Simulation summary

Crystal; Symmetry; System; Method; Remark; Calculated band-gap energy [eV]; measured
Sc2SbAsO6; #146; -; HSE06; -; 4.36; -
Li2ZnSiS4; #82; -; HSE06; -; 4.42; Li2ZnSiS4 (orthorhombic): band gap = 3.9 eV
Ca4In2Te5; R-3m; -; HSE06; -; 0.89; -
La2NiReO6; R-3; -; r2SCAN+U+rVV10; -; 1.37; -
Tl2C6S; #166; -; HSE06; -; 0.00; -
Hf7Sn3O20; Pc; -; r2SCANh; -; 3.42; -
Ti2Nb2As3; #199; -; PBEsol; -; 0.00; -
BaP3; #12; -; r2SCAN+rVV10; -; 0.69; -
TlReSe2; #146; -; r2SCAN+rVV10; -; 1.11; -
CoMnFeO3F; #62; -; r2SCAN+U; -; 1.04; -
Na2LiN; #225; -; r2SCAN; -; 0.87; -
TaO2F; #152; -; DD-r2SCANH with spin-orbit coupling; -; 5.83; TaO2F (perovskite-type with empty A site, Pm-3m): band gap = 4.1 eV (powder, diffuse reflectance)
L21 Fe2NbAl; -; -; HSE06; -; 1.18; -
Gd2MnAu2; #71; -; r2SCAN; -; 0.00; -
Te3Cl2; P21/c; -; r2SCAN+rVV10; -; 0.77; optical gap = 1.3 eV (powder, diffuse reflectance)
Be3BN3; #173; -; r2SCAN; -; 4.51; -
MgTe; F-43m; -; HSE06; -; 3.27; band gap = 3.6 eV
zinc-blende LiCl; -; -; PBE; -; 5.96; LiCl (NaCl structure, Fm-3m): band gap = 9.5 eV (approximate value)
BaBe2Si2O7; #42; -; HSE06; -; 7.34; -
K2HfI6; #164; -; r2SCAN; -; 2.44; -
β-Na2ThF6; -; -; PBE0; -; 9.81; -
Ag3NbS4; #121; -; HSE06; -; 1.84; -
NiSnSb2; #71; -; HSE06; -; 0.00; -
Na2PtS3; #12; -; HSE06; -; 2.04; -
K2Pd3Se4; #70; -; HSE06; -; 1.46; -
NdBiOSe2; P4/nmm; -; HSE06; 4f levels left out; 1.00; -
NaInAl2S4; #124; start: r²SCAN; GW (G0W0 from r2SCAN); -; 1.12; -
FeNiB2; #26; -; r2SCAN; -; 0.00; -
Cu2Co3Se4; #115; -; r2SCAN; -; 0.33; -
RuTcI4Cl2; C2/m; -; HSE06+D3; -; 1.30; -
bcc TeF6; #229; -; r2SCAN; -; 5.89; -
LiCaSb; #129; -; PBE; -; 0.82; -